Calculated properties

Within TPSS, a nanosheet of monoclinic ordered WS₁.₅Se₀.₅ [P2₁/m] (1-layer) (remark: doubtful) is found to have an ionization potential of 5.36 eV.
the (1 1 0) orthorhombic HfTiGe₂Si₂ surface [F222] (8.6 Å thick film) was studied in PBE, where its density of states within about 0.2 eV of the Fermi level equals 0.597 states/eV per atom.
rhombohedral Co₃Sn₂S₂ [R3̄m] was studied in PBE, where its volume equals 16.2 Å³ per atom. Measurements on it find a volume of 15.54 Å³/atom (diffraction).
Within WC, the (0 0 1) muriate of potash surface (18.7 Å thick film) (remark: doubtful: it includes the strain energy of another functional's geometry) is found to have a surface energy of 0.11 J/m². When the (001) surface of KCl (Fm-3m) is measured, the surface energy is 0.11 J/m² ((001) face, extrapolated to 0 K, cleavage or contact angle).